First-principles data

| Formula | Symmetry | System | measured | Method | Remark | Result |
|---|---|---|---|---|---|---|
| W | Pm-3n | - | volume = 16.42 Å³/atom (diffraction) | AM05 | - | atomic volume 15.7 Å³/atom |
| Be2AuGaSe4 | I-42m | - | - | r²SCAN | - | lowest zone-centre optic mode frequency (negative when imaginary) 39.59 1/cm |
| Ba2ReH7 | Cm | -0.8% (001) biaxial strain | - | GGA-PBEsol | - | strain energy per atom 0.411 meV atom⁻¹; average in-plane stress (σxx + σyy)/2 (tensile > 0) -0.592 GPa |
| Au2CrO2 | P-3m1 | +1% biaxial strain in the (0001) plane | - | HSE | without LO-TO splitting | ω_max(Γ) 597 1/cm |
| Nb6Cd3Ag | Amm2 | - | - | HSE | - | enthalpy of formation 0.08 eV per atom |
| Cs2O | Fm-3m | - | Cs2O (R-3m): band gap = 2.0 eV | GGA-PBEsol | - | computed energy gap 1.80 eV |
| BaMgIn2Ge | Imm2 | - | - | PET-OMat-S (machine-learned potential) | without LO-TO splitting | ω_max(Γ) 194 1/cm |
| FeNi5Te6 | R-3 | - | - | r²SCAN | doubtful | crystal density 8.082 g cm⁻³; average nearest-neighbor distance ⟨dNN⟩ 2.667 angstrom; a-axis length 7.012 angstrom; c 16.14 angstrom; average nearest-neighbor distance around Fe (CN = 8) 2.721 angstrom; average nearest-neighbor distance around Ni (CN = 8) 2.690 angstrom |
| Ba3MgAg2 | P4/mmm | - | - | r²SCAN | - | bulk resistivity × MFP, c direction 20.37 10⁻¹⁶ Ω m² |
| YLuAl6 | P-6m2 | - | - | GGA-PBEsol | - | lowest zone-centre optic mode frequency (negative when imaginary) 107.8 1/cm; basal-plane resistivity due to electron-phonon scattering at 300 K 23.95 μΩ·cm; c-axis electron-phonon resistivity at 300 K 12.86 μΩ·cm; electron-phonon coupling constant λ 0.313; electronic mean free path at T = 300 K 9.604 nm |
| Ti4InSiN2 | P-6m2 | - | - | HSE | - | computed energy gap 0.00 eV |
| TiAlO3 | R-3 | - | - | r²SCAN | - | lowest zone-centre optic mode frequency (negative when imaginary) -571.2 1/cm |